First-principles data

compound  symmetry  case  theory  remark  result  lab value
hcp Sn  P63/mmc  at 1.5 GPa  WC  -  density of states within about 0.2 eV of the Fermi level 0.492 states/eV per atom  -
Nb  Fm-3m  -  GGA-PBEsol  -  density of states within about 0.2 eV of the Fermi level 1.494 states/eV per atom; mean Fermi velocity 5.141 10⁵ m/s  -
Ti4Al2CN  P-3m1  -  GGA-PBEsol  -  density of states within about 0.2 eV of the Fermi level 0.429 states/eV per atom  -
Fe₂PtNi  Pmmm  -  GGA-PBEsol  -  density of states within about 0.2 eV of the Fermi level 0.653 states/eV per atom; spin polarisation near the Fermi level -47.66 %; largest spin moment on one atom 2.783 μB  -
ordered Si₂.₅Ge₀.₅C₂  Imm2  -  rev-vdW-DF2  -  density of states within about 0.2 eV of the Fermi level 0.073 states/eV per atom  -
HfMoS₃Te  P3m1  -  PBE+D3(BJ)  -  density of states within about 0.2 eV of the Fermi level 0.572 states/eV per atom  -
tungsten mononitride  P6₃mc  in the NbN lattice  optB86b-vdW  -  density of states within about 0.2 eV of the Fermi level 0.833 states/eV per atom; mean Fermi velocity 2.972 10⁵ m/s  -
LaGa₂  P6/mmm  -  WC  -  density of states within about 0.2 eV of the Fermi level 0.560 states/eV per atom; mean Fermi velocity 4.510 10⁵ m/s  -
PtCoB₂  I-4m2  (001) plane strained biaxially by +0.5%  RPBE  -  density of states within about 0.2 eV of the Fermi level 0.286 states/eV per atom; energy relative to the unstrained cell 0.294 meV/atom; mean in-plane stress, positive in tension 1.246 GPa  -
In₂GaSb₃  P3m1  -  DFT-LDA  doubtful  density of states within about 0.2 eV of the Fermi level 0.029 states/eV per atom  -
TiPdSi₂  P2₁/m  at a pressure of 6 GPa  GGA-PBE  -  density of states within about 0.2 eV of the Fermi level 0.321 states/eV per atom  -
NiIn₄  I4/mmm  -  r²SCAN+rVV10  -  density of states within about 0.2 eV of the Fermi level 0.429 states/eV per atom  -
Ga₄N  P-43m  -  DFT-LDA  -  density of states within about 0.2 eV of the Fermi level 0.491 states/eV per atom  -
Cu2MnGaSe4  I-4  +0.5% uniaxial strain along [001]  DFT-LDA  -  density of states within about 0.2 eV of the Fermi level 0.311 states/eV per atom; spin polarisation near the Fermi level 99.89 %; largest spin moment on one atom 4.210 μB  -
As  Pm-3m  -  r²SCAN+D3(BJ)  -  density of states within about 0.2 eV of the Fermi level 0.394 states/eV per atom; mean Fermi velocity 16.45 10⁵ m/s  -
PtCuAl  P3m1  -  GGA-PBEsol  -  density of states within about 0.2 eV of the Fermi level 0.446 states/eV per atom; mean Fermi velocity 6.971 10⁵ m/s; Drude plasma energy (mean over directions) 6.992 eV; Drude plasma energy (in the basal plane) 6.614 eV; Drude plasma energy (along c) 7.693 eV; resistivity times mean free path, ρλ (mean over directions) 8.139 10⁻¹⁶ Ω m²  -
MnAs  P63/mmc  started as wurtzite  GGA-PBE  not the ground state  density of states within about 0.2 eV of the Fermi level 0.958 states/eV per atom; spin polarisation near the Fermi level -21.01 %; largest spin moment on one atom 3.104 μB  ordered moment = 3.3 μB (for Mn, 4 K, neutron diffraction)
Mo7W  Im-3m  -  r²SCAN+rVV10  doubtful  density of states within about 0.2 eV of the Fermi level 0.489 states/eV per atom  -
bcc iron  Im-3m  initial structure: BCC  r²SCAN  -  density of states within about 0.2 eV of the Fermi level 0.734 states/eV per atom; mean Fermi velocity 4.494 10⁵ m/s; spin polarisation near the Fermi level -66.50 %; shear modulus (Hill average) 69.02 GPa; Young's modulus (Hill average) 183.4 GPa; elastic constant C11 228.0 GPa  shear modulus = 82 GPa (α, 293 K), Young's modulus = 205 GPa (polycrystal, mean of compiled measurements), C11 = 234 GPa (bcc, single crystal, 298 K)
Ba₂CoWO₆  Fm-3m  -  r²SCAN  -  density of states within about 0.2 eV of the Fermi level 0.481 states/eV per atom; spin polarisation near the Fermi level -100 %; largest spin moment on one atom 2.695 μB  ordered moment = 2 μB (cubic double perovskite, rock-salt ordered, powder, for Co, 2 K, neutron diffraction)
CoNiAl₂  P2₁  at a pressure of 6 GPa  GGA-PBEsol  -  density of states within about 0.2 eV of the Fermi level 0.745 states/eV per atom  -
Ti₂NbVN₄  R3m  (10-10) plane strained biaxially by -3%  GGA-PBEsol  -  density of states within about 0.2 eV of the Fermi level 0.499 states/eV per atom; energy relative to the unstrained cell 32.19 meV/atom; mean in-plane stress, positive in tension -18.40 GPa  -
orthorhombic copper germanium selenide  -  (001) plane strained biaxially by -0.5%  DFT-LDA  -  density of states within about 0.2 eV of the Fermi level 0.159 states/eV per atom; energy relative to the unstrained cell 0.188 meV/atom; mean in-plane stress, positive in tension -0.324 GPa  -
MgRuO₃  R-3  in the MgFeO₃ lattice  GGA-PBEsol  doubtful: the average over energy may be far from the value at the Fermi level itself, and can even change the other way  density of states within about 0.2 eV of the Fermi level 0.698 states/eV per atom  -
ordered NiGe₀.₅Si₀.₅  P2₁/m  (001) plane strained biaxially by -1.2%  DFT-LDA  -  density of states within about 0.2 eV of the Fermi level 0.282 states/eV per atom  -
Ni₂Cu₃  C2/m  -  SCAN  doubtful  density of states within about 0.2 eV of the Fermi level 0.726 states/eV per atom  -
ordered Nb₀.₅Ta₀.₅C  R-3m  -  GGA-PBEsol  -  density of states within about 0.2 eV of the Fermi level 0.335 states/eV per atom; mean Fermi velocity 7.514 10⁵ m/s  -
ordered Ta₀.₂Nb₀.₈N  Amm2  (001) plane strained biaxially by +1.6%  GGA-PBEsol  -  density of states within about 0.2 eV of the Fermi level 0.088 states/eV per atom; energy relative to the unstrained cell 11.83 meV/atom; mean in-plane stress, positive in tension 11.36 GPa  -
iron monotelluride  -  2D sheet, in the FeSe lattice  GGA-PBE  doubtful  density of states within about 0.2 eV of the Fermi level 0.546 states/eV per atom; spin polarisation near the Fermi level 15.40 %  -
CoAl₅  P2/m  (001) plane strained biaxially by +2%  revTPSS  -  density of states within about 0.2 eV of the Fermi level 0.388 states/eV per atom  -
ReNiBi  F-43m  -  RPBE  -  density of states within about 0.2 eV of the Fermi level 0.885 states/eV per atom; mean Fermi velocity 3.349 10⁵ m/s; spin polarisation near the Fermi level -40.93 %; shear modulus (Hill average) 23.23 GPa; Young's modulus (Hill average) 65.28 GPa; elastic constant C11 167.9 GPa  -
Sn₂Si₃C₄Ge  R3m  (0001) plane strained biaxially by +1%, remaining dimensions unchanged  GGA-PBEsol  -  density of states within about 0.2 eV of the Fermi level 0.101 states/eV per atom; energy relative to the unstrained cell 2.846 meV/atom; mean in-plane stress, positive in tension 3.190 GPa  -